Computed values

Nb₂SeS₂ (space group P1̄, triclinic) was studied in r2SCAN+rVV10, where its ρ equals 5.62 g/cm³, its decomposition energy (negative if stable) equals 145 meV/atom, its cohesive energy per atom equals 5.59 eV/atom and its density of states at the Fermi energy equals 0.17 per eV per atom.
CaPd₃ (space group P6₃/mmc, hexagonal) was studied in DFT-r2SCAN, where its net magnetization equals 0.00 μB per atom.
Within r2SCAN+rVV10, TlGeSe (space group R-3m) is found to have a shear modulus of 19 GPa and a Young's modulus E of 48 GPa.
Within r2SCAN+rVV10, Sc₂GeSe₅ (space group C2/m, monoclinic) is found to have a ρ of 4.67 g/cm³, a decomposition energy (negative if stable) of 32 meV/atom and a cohesive energy per atom of 4.57 eV/atom.
FeNiB (space group Pnma) was studied in DFT-r2SCAN, where its bulk modulus B0 equals 246 GPa.
Within r2SCAN+rVV10, KBa₄Bi₃O (space group I4/mcm, tetragonal) is found to have a volume of 37.5 Å3/atom. Measurements on it find a volume of 37.22 Å³/atom (293 K, diffraction).
Within r2SCAN+U, CoRu₂O₄ (space group Fd3̄m, cubic) is found to have a volume of 11.0 Å3/atom.
Within DFT-r2SCAN, defect chalcopyrite mercury gallium sulfide (space group I4̄, tetragonal) is found to have a ρ of 4.87 g/cm³, a decomposition energy (negative if stable) of -27 meV/atom and a cohesive energy per atom of 3.22 eV/atom. Experimentally, it has a density of 5 g/cm³ (defect chalcopyrite).
Within DFT-r2SCAN, Zn3In2N4 (space group P63/mmc) is found to have a volume of 13.5 Å3/atom.
Ti₂Mn₃CoGa₂ (space group Pn3̄m, cubic) was studied in DFT-r2SCAN, where its bulk modulus B0 equals 86 GPa.
Ba₃B₁₉O₇ (space group C2, monoclinic) was studied in DFT-r2SCAN, where its volume equals 10.0 Å3/atom.
Within r2SCAN+rVV10, HfSbPS₆ (space group P6₃22, hexagonal) is found to have a volume of 23.7 Å3/atom.
V₂Mn₂C (space group P4/mmm, tetragonal) was studied in DFT-r2SCAN, where its ρ equals 6.43 g/cm³, its cohesive energy per atom equals 4.97 eV/atom and its density of states at the Fermi energy equals 0.523 per eV per atom.
Within r2SCAN+U, CoFeO(PO₄) (space group Pnma, orthorhombic) is found to have a net magnetization of 0.00 μB per atom.
Within r2SCAN+U, TiV2O4 (space group Imma) is found to have a bulk modulus B0 of 166 GPa.
Within DFT-r2SCAN, NbGe₅ (space group P2₁/c, monoclinic) is found to have an E_f of -0.09 eV/atom.
FeCoIr₂ (space group P4mm, tetragonal) (double counting: fixed, kelvin: 600) was studied in r2SCAN+DMFT at 600 K with a fixed double counting, paramagnetic, where its paramagnetic DMFT band gap equals 0.0 eV.
ordered Mg₀.₅Zn₀.₅O (space group P3m1, trigonal) was studied in DFT-r2SCAN, where its shear modulus equals 46 GPa and its Young's modulus E equals 125 GPa.
Within DFT-r2SCAN, WFe₃ (space group P6₃/mmc, hexagonal) (spin-unpolarized) is found to have a volume of 11.3 Å3/atom.
Within r2SCAN+rVV10, YC (space group Pna21) is found to have a net magnetization of 0.00 μB per atom.
Hf₂Sn₄Nb₂O₁₃ (space group P1, triclinic) was studied in DFT-HSE06, where its calculated minimum vertical gap between the valence and conduction bands equals 2.58 eV.
Within r2SCAN+U, nickel rhodite (NiRh₂O₄) (space group I4₁md, tetragonal) is found to have an E_f of -1.00 eV/atom.
Mn₂FeS₃ (space group P4/nmm, tetragonal) (double counting: fixed, bands: pbesol, kelvin: 600) was studied in PBEsol+DMFT at 600 K with a fixed double counting, where its magnetic-ion contribution to the states at the poorer edge of the DMFT gap (0 if there is no gap or a wide band sets it) equals 0.00 % and its DMFT average long-lived local moment per Mn atom equals 4.08 μ_B.
Within r2SCAN+rVV10, the (0001) surface plane of Sc₄As₃ (space group R3̄m, rhombohedral) is found to have a work function φ of 3.47 eV.